## Cs2MgBeAs2 (Ibam)
optB86b-vdW results
magnetization M: 0.00 μB per atom

## rutile-type silica
HSE06 hybrid DFT results
calculated bandgap energy: 7.65 eV
observed: optical gap 8.75 eV (single crystal, 290 K, optical absorption threshold)

## Hf8N12Ra3 (P-3m1, trigonal), (0001) face
r2SCAN meta-GGA results
workfunction: 2.54 eV

## O3RhZn (C2/m, monoclinic)
r2SCAN meta-GGA results
ρ: 6.42 g/cm³
energy above the convex hull of competing phases: 100 meV atom⁻¹
cohesion energy: 4.22 eV per atom
N(EF): 0.34 per eV per atom

## tetragonal double perovskite GaO6SbSr2
r2SCAN meta-GGA results
average volume per atom: 12.2 A^3/atom

## CuGeAsTe (C2/m)
r2SCAN meta-GGA results
ρ: 5.72 g/cm³
energy above the convex hull of competing phases: 46 meV atom⁻¹
cohesion energy: 3.28 eV per atom
N(EF): 0.27 per eV per atom

## C3Hf2N3TaZr3 (P2/m, monoclinic), interstitial H atom
DFT (PBEsol) results
Eb of one added H atom: -1.32 eV
relaxation volume Ω_rel of an interstitial hydrogen atom: 2.7 Å3
net spin moment change of the simulation cell after inserting one hydrogen atom: 0.00 Bohr magnetons

## Ti9Ta11Ge8C16 (R-3m)
r2SCAN meta-GGA results
average volume per atom: 12.6 A^3/atom